Computed values

MACE-MPA-0 (machine-learned potential) gives ditungsten boride (I4/mcm) (uniaxial strain ε = -1.5% along [001]) an average volume per atom of 12.2 Å3/atom. As measured, unstrained W2B (I4/mcm) has a volume of 12.26 Å³/atom (diffraction). PBEsol predicts that the Rh-Co-Pt-Al compound Rh4CoPtAl6 (P4/mmm) has an average volume per atom of 13.0 Å3/atom. LDA predicts that InSbS2 (C2/m) has an average volume per atom of 25.6 Å3/atom. PBEsol gives InGa4Al2As7 (indium gallium aluminum arsenide) (R3m) an average volume per atom of 23.5 Å3/atom.